| Formula | Space group | System | experiment | Functional | Computed lowest direct bandgap [eV] |
|---|---|---|---|---|---|
| W₂MoO₉ | Cmmm | - | - | MS2 | 1.155 |
| Li2TaAsO6 | R3 | +2.4% biaxial strain in the (0001) plane | - | HSE06@PBE | 4.610 |
| ZrSSe | P3m1 | - | - | LDA (VWN) | 1.120 |
| Li₂CaGeO₄ | I4̄2m | biaxially strained by -1.5% in the (001) plane | - | HSE06@PBE | 6.262 |
| GaAl₂As₂Sb | P3m1 | - | - | HSE06+D3(BJ) | 0.789 |
| Ga₂TeSe | R3m | - | GaTe0.5Se0.5 (alloy, monoclinic, C2/m): band gap = 1.8 eV (nanostructure, photoluminescence) | GW (G₀W₀@PBEsol) | 1.011 |
| ScPb₂NbO₆ | Amm2 | - | ScPb2NbO6 (alloy, Pm-3m): band gap = 3.2 eV (optical absorption edge) | PBE0 | 4.474 |
| AuGaGeSe4 | I-4 | +6.75% shear strain between [001] and [100] | - | HSE06@PBE | 1.127 |
| Zn₂STe | P3m1 | - | - | GGA-PBE | 0.348 |
| 8H-ZnS | P63mc | -1% biaxial strain in the (0001) plane | unstrained ZnS (8H, P63mc): band gap = 3.83 eV | GGA-PBEsol | 1.930 |
| Zr3PtS8 | R-3m | -3% biaxial strain in the (11-20) plane | - | GGA-PBE | 0.471 |
| Janus SnSSe | P3m1 | -0.75% biaxial strain in the (0001) plane | - | HSE06@PBE | 2.076 |